Calculated properties

MgZnNa₂F₆ (magnesium zinc sodium fluoride) (space group Fm3̄m, No. 225) was studied in DFT-r2SCAN (remark: doubtful), where its hole effective mass mh* harmonically averaged over directions equals 5.059 m₀.

Within PET-MAD-S 1.6+D3(BJ) (machine-learned potential), SrGa₂S₄ (strontium gallium sulfide) (space group I422, No. 97) is found to have a G_Hill of 26.43 GPa, a Young's modulus E in the Hill approximation of 65.54 GPa, an elastic constant C11 of 66.62 GPa, an elastic constant C12 of 25.69 GPa, an elastic constant C13 of 20.73 GPa and an elastic constant C33 of 120.3 GPa.

Within r²SCAN+rVV10, CrSe2 (space group P-3m1) is found to have a lattice parameter a of 3.517 Å, a lattice parameter c of 5.672 Å, a ρ of 5.738 g/cc and a mean NN distance of 2.486 Å. Experimentally, it has a = 3.399, c = 5.915 Å (octahedral coordination).

ordered SnS₀.₅Te₀.₅ (space group Cm, No. 8) was studied in DFT-r2SCAN, where its calculated electronic band gap equals 0.31 eV.

Within rVV10, MnTe₂ (manganese telluride) (space group P6₃/mmc, No. 194) (remark: not the ground state) is found to have an enthalpy of formation of -0.08 eV atom⁻¹. Measurements on MnTe2 (Pa-3) find a formation enthalpy of -125.6 kJ/mol.

Within DFT-r2SCAN, Ga₄AlPAs₄ (space group R3m, No. 160) (remark: without LO-TO splitting) is found to have an ω_max(Γ) of 437 cm⁻¹.

BaGa₂O₄ (barium gallium oxide) (space group P6₃22, No. 182) was studied in DFT-r2SCAN (remark: doubtful), where its hole effective mass mh* harmonically averaged over directions equals 0.991 m₀.

ordered HgSe₀.₈Te₀.₂ (space group R3̄m, No. 166) was studied in DFT-PBEsol (remark: doubtful), where its DOS near EF (about ±0.2 eV) equals 0.425 states/eV per atom.

RbKAu₂SeS (space group Amm2, No. 38) ((001) in-plane biaxial strain of -0.5%) was studied in SCAN+rVV10, where its volume per atom equals 29.1 Å³/atom.

Within DFT-r2SCAN, MgSnPAs (space group I2₁2₁2₁, No. 24) is found to have a transverse acoustic velocity vT in polycrystalline form of 2.639 km/s and a Debye temperature (elastic) of 295.3 K.

ordered Zr₂Sn₀.₂₅Ge₀.₇₅ (space group I4mm, No. 107) was studied in PET-OMat-S (machine-learned potential), where its transverse acoustic velocity vT in polycrystalline form equals 2.369 km/s and its Debye temperature (elastic) equals 287.1 K.

intermetallic ZrNi₂Ag₃ (space group P6/mmm, No. 191) was studied in HSE03, where its volume per atom equals 16.7 Å³/atom.

Within DFT-r2SCAN, BaCaCuGe (barium calcium copper germanide) (space group R3m, No. 160) is found to have a product of resistivity and electron mean free path in the ab plane of 20.51 10⁻¹⁶ Ω m² and a ρλ product along [001] of 52.01 10⁻¹⁶ Ω m².

Within DFT-HSE06, intermetallic Ag₂ZnIn (space group Fmmm, No. 69) is found to have a DOS near EF (about ±0.4 eV) of 0.244 states/eV per atom.

intermetallic Mg₂MnRuAl₂ (space group Cmmm, No. 65) was studied in DFT-r2SCAN, where its net magnetic moment μ equals 0.53 μB/atom.

Within DFT (LDA), RbLiHgF₆ (rubidium lithium mercury fluoride) (space group P312, No. 149) is found to have an enthalpy of formation of -2.06 eV atom⁻¹.

intermetallic V₃In (space group Pm3̄n, No. 223) (external pressure of 6 GPa) was studied in HSEsol+SOC (remark: without LO-TO splitting), where its ω_max(Γ) equals 274 cm⁻¹.

Within DFT-PBEsol, PbGe₇ (lead germanide) (space group Pmm2, No. 25) is found to have a volume per atom of 24.8 Å³/atom.

TlTaF₆ (thallium tantalum fluoride) (space group R3̄, No. 148) was studied in DFT-PBEsol, where its calculated minimum direct band gap equals 5.154 eV.

Within DFT-r2SCAN, ScAsO3 (space group R3m) (on the lattice of YAsO3) is found to have a mean NN distance of 1.890 Å and an avg. NN distance at the Sc site (6 neighbors) of 2.288 Å.

ScIn₃O₆ (scandium indium oxide) (space group R3, No. 146) (lattice fixed to that of YIn₃O₆) was studied in HLE16, where its direction-averaged optical dielectric constant equals 4.194, its n∞ (orientational average) equals 2.048 and its optical anisotropy Δn (ne − no) equals -0.061.

Within vdW-DF-cx, intermetallic Ti₅MoCo₄ (space group P4/mmm, No. 123) ((110) in-plane biaxial strain of -1.5%) is found to have a DOS near EF (about ±0.2 eV) of 0.990 states/eV per atom.

In6PAs4Sb (space group Pmm2) was studied in DFT-r2SCAN, where its bulk elastic modulus equals 56 GPa.

BiSAt (space group P21/m) was studied in r²SCAN+D3(BJ) (remark: without LO-TO splitting), where its ω_max(Γ) equals 250 cm⁻¹.

HfTaCSb (space group P6̄m2, No. 187) was studied in DFT-PBEsol, where its bulk elastic modulus equals 174 GPa.

Within DFT (LDA), SnB2TiS6 (space group R-3) (+1% biaxial strain in the (0001) plane) is found to have a lowest zone-centre optic mode frequency (negative when imaginary) of 50.81 cm⁻¹.

Within BEEF-vdW, Mg₃PCl₃ (space group Pm3̄m, No. 221) is found to have a Hill-averaged Poisson ratio of 0.219, a polycrystalline P-wave velocity of 6.453 km/s, a transverse acoustic velocity vT in polycrystalline form of 3.869 km/s and a Debye temperature (elastic) of 463.8 K.

Zr₃PtAl₃Si₂ (zirconium platinum aluminum silicide) (space group P6̄2m, No. 189) was studied in DFT-HSE06, where its elastic constant C33 equals 232.7 GPa, its elastic constant C44 equals 97.42 GPa, its Hill-averaged Poisson ratio equals 0.334, its polycrystalline P-wave velocity equals 5.792 km/s, its transverse acoustic velocity vT in polycrystalline form equals 2.894 km/s and its Debye temperature (elastic) equals 376.8 K.

Cu₂GaAlTe₄ (copper gallium aluminum telluride) (space group I4̄, No. 82) was studied in DD-RSH-CAM+SOC, where its calculated minimum direct band gap equals 1.655 eV. When Cu2GaAlTe4 (alloy, I-42d) is measured, the band gap is 1.65 eV (film, optical absorption).

Within DFT-PBEsol, Li2PdF3Br (space group Amm2) is found to have a DOS near EF (about ±0.2 eV) of 0.431 states/eV per atom.

Within r²SCAN+D3(BJ)-ATM, Zr₂SSeTe₂ (space group P3m1, No. 156) is found to have a volume per atom of 27.8 Å³/atom.

Ag2SiSn (space group P4/mmm) was studied in DFT (LDA), where its volume per atom equals 18.0 Å³/atom.